MnAlGe (space group Pmmn), spins 90° spiral
functional: DFT (PBEsol)
lattice constant a: 3.873 Å
lattice constant b: 3.862 Å
lattice constant c: 5.798 Å
density: 5.919 g/cm³
mean distance to the nearest neighbour: 2.504 Å
observed: MnAlGe (tetragonal, P4/nmm): density 5.65 g/cm³

CsRbLa2O4 (space group P-6m2), -1% uniaxial strain along [1-100]
functional: DFT (PBEsol)
onset of strong absorption (10 per μm): 4.147 eV
reflectance at 589 nm: 13.28 %
refractive index at 589 nm: 2.147
extinction coefficient at 589 nm: 0.000
refractive index at 193 nm: 2.143
extinction coefficient at 193 nm: 1.061

BaSr₂S₃ (space group No. 71)
functional: rev-vdW-DF2
volume: 30 Å³/atom

C40 vanadium disilicide, +1% (11-20) biaxial strain
functional: MS-B86bl
volume: 13 Å³/atom
observed: unstrained VSi2 (P6422): volume 12.82 Å³/atom (diffraction)

VFe₈ (space group No. 139), biaxially strained by +1.5% in the (001) plane, cell otherwise fixed
functional: DFT (PBEsol)
remark: doubtful
mean distance to the nearest neighbour: 2.449 Å
shortest distance from V to its first shell of neighbours: 2.455 Å
longest distance from V to its first shell of neighbours: 2.455 Å

Ta₄IrRhCo₂ (space group No. 38)
functional: HISS
density of states within about 0.2 eV of the Fermi level: 0.488 states/eV per atom

U₂NiZnSn₂ (space group No. 187), +1% (0001) biaxial strain
functional: HSE06 hybrid DFT
remark: doubtful: the result may have an error that comes from the set-up or the analysis
largest spin moment on one atom: 2.358 μB

ordered Cs₀.₅Na₀.₅CdP (space group No. 99), keeping the CsNaMg₂P₂ lattice
functional: mTASK
calculated smallest direct gap: 2.007 eV

C2H8N2 (space group P21/c), at 2 GPa
functional: r2SCAN+D4
volume: 6 Å³/atom
observed: C2H8N2 (P21/c) at ambient pressure: volume 7.04 Å³/atom (296 K, diffraction)

ordered CuIn₀.₅Ga₀.₅Se₂ (space group No. 82)
functional: DFT (PBEsol)
calculated smallest direct gap: 1.507 eV

Bi₂S₂Se (space group No. 166)
functional: rev-vdW-DF2
elastic constant C13: 20.61 GPa
elastic constant C33: 36.59 GPa
elastic constant C44: 21.41 GPa
Poisson's ratio (Hill average): 0.246

CaCoNiSi2 (space group P42/mmc)
functional: r2SCAN meta-GGA
volume: 15 Å³/atom